Computed values

tetragonal MnFePd₃Ni₃ intermetallic (P4̄m2)
functional: PET-OMat-S (machine-learned potential)
bulk modulus B: 161 GPa

rhombohedral CsKH₆SnO₆ (R3), +1% isotropic strain within the (0001) plane
functional: PBE
remark: doubtful
directionally averaged hole effective mass (harmonic mean): 3.501 mₑ

hexagonal Mg₂Ni, +2.4% equibiaxial strain in (101̄0), other strain components zero
functional: PBEsol
density of states N(E) averaged over approximately EF ± 0.4 eV: 0.535 states/eV per atom
total energy per atom referenced to zero strain: 9.535 meV per atom
mean in-plane stress σ∥ (positive = tensile): 3.560 GPa

monoclinic Li₃SbNi₂O₆ (C2/c)
functional: SCAN
maximum local spin moment: 1.647 μ_B
observed: Li3SbNi2O6 (C2/m): ordered moment = 1.62 μB (for Ni, low-temperature neutron powder diffraction)

trigonal ordered W₀.₅Mo₀.₅Se₀.₂₅Te₁.₇₅ (P3m1)
functional: HSE06@PBE
theoretical direct band gap: 1.262 eV

tetragonal ordered Ba₃Si₀.₅Ge₀.₅O₅ (I4̄2m)
functional: HSE06@PBE
theoretical band gap: 4.95 eV

CsPbSnBr5 (Fmmm)
functional: LDA
remark: doubtful: it includes the strain energy of another functional's geometry
ΔEf: -1.33 eV/atom

MgZnO2 (R-3m), -0.8% biaxial strain in the (0001) plane
functional: rigid-ion Morse (force field)
atomic volume: 9.2 Å³ per atom